DFT results

| Compound | Symmetry | System | Method | Remark | Result | expt. |
|---|---|---|---|---|---|---|
| Ba₂HfO₄ | Pbam | - | r²SCAN+rVV10 | - | V/N 16.6 Å3/atom | - |
| Sc3Pd | Immm | - | PET-OMat-S (machine-learned potential) | - | highest Gamma-point phonon wavenumber of the calculated cell 237.6 cm^-1 | - |
| CaMgPtGe₂ | I4̄m2 | - | PET-OMat-S (machine-learned potential) | - | bulk modulus B0 74 GPa | - |
| FeIr₃ | I4/mmm | - | SevenNet-l3i5 (machine-learned potential) | without LO-TO splitting | top zone-centre optical mode 147 cm^-1 | - |
| CdZnSSe | P3m1 | - | HSE06 | - | calculated lowest direct bandgap 2.187 eV | Cd0.5Zn0.5S0.5Se0.5 (wurtzite, P63mc): band gap 2.45 eV (film, 300 K, optical transmission) |
| fcc Ir | - | uniaxial strain ∥ [110]: +1.6% | r²SCAN | - | average DOS within approximately ±0.2 eV of the Fermi level 0.894 states/eV per atom; mean Fermi velocity ⟨vF⟩ 8.028 10⁵ m/s; direction-averaged Drude plasma frequency 10.72 eV; (ρλ)_avg over directions 3.733 10⁻¹⁶ Ω m²; strain energy Es 6.492 meV atom⁻¹; σ (uniaxial, tension positive) 9.025 GPa | Ir (Fm-3m): product of resistivity and mean free path 3.8 10⁻¹⁶ Ω m² (film, 295 K, by Fuchs' model, Fuchs-Sondheimer fit of resistivity against thickness) |
| Mg₂Hg₄Se₅Te | P3m1 | - | r²SCAN | - | lowest Γ-point phonon frequency excluding acoustic modes (imaginary reported as negative) 15.67 cm^-1 | - |
| CsRbInGaO4 | I-4 | - | PBEsol | without LO-TO splitting | top zone-centre optical mode 708 cm^-1 | - |